Computed values

GGA-PBEsol run on lanthanum zinc antimonide (La2ZnSb4) (P-4m2) finished: bulk modulus = 63 GPa
r2SCAN meta-GGA run on TaNb6Al intermetallic (I4/mmm), (001) facet finished: surface energy = 2.43 J/m²
r2SCAN meta-GGA run on tantalum carbide (TaC) (P63/mmc) finished: shear modulus = 230 GPa, Young's modulus = 561 GPa [expt.: TaC (Fm-3m): shear modulus 216 GPa (room-temperature experiment of Brown et al. 1966), Young's modulus 540 GPa]
r2SCAN+rVV10 run on O6 S1 Si3 (Cm), no spin finished: volume = 17.0 Å³ per atom
r2SCAN meta-GGA run on yttrium silver germanide (Y2AgGe3) (P-6m2) finished: energy of formation = -0.59 eV per atom
r2SCAN+rVV10 run on Al2 Ge1 Se1 (P-4m2) finished: energy of formation = -0.41 eV per atom
r2SCAN meta-GGA run on Mg2ZnN2 (P63/mmc), (10-10) surface finished: surface energy = 1.39 J/m²
r2SCAN meta-GGA run on Ir2AlSb3Te2 (Pc), (101) surface finished: surface energy = 0.92 J/m²
r2SCAN+U run on Li2MnF4 (P4122) finished: lowest optical vibration = 75 cm⁻¹
HSE06 hybrid DFT run on magnesium titanium tungsten oxide (MgTi10WO24) (Immm) finished: net moment = 0.00 μB per atom
r2SCAN meta-GGA run on N4 Si2 Ta1 (R3m) finished: highest vibration at Γ, without the longitudinal shift = 1043 cm⁻¹, lowest optical vibration = 132 cm⁻¹, root-mean-square frequency of the vibrations = 560 cm⁻¹
HSE06 hybrid DFT run on zinc tin telluride (ZnSn2Te) (R3m) finished: volume = 32.6 Å³ per atom